DFT results

When bulk BiSbSe2Te (tetradymite solid solution, R-3m) is measured, the band gap is 0.3 eV (77 K, scanning tunneling spectroscopy). HSE03 gives a sheet of BiSbSe2Te [R3m] (3 layers) a computed E_g (direct) of 0.730 eV. WC predicts that hexagonal CaCuP [P63/mmc, #194] (remark: doubtful: the average over energy may be far from the value at the Fermi level itself, and can even change the other way) has an electronic DOS in a window of about ±0.4 eV centered on the Fermi energy of 0.211 states/eV per atom.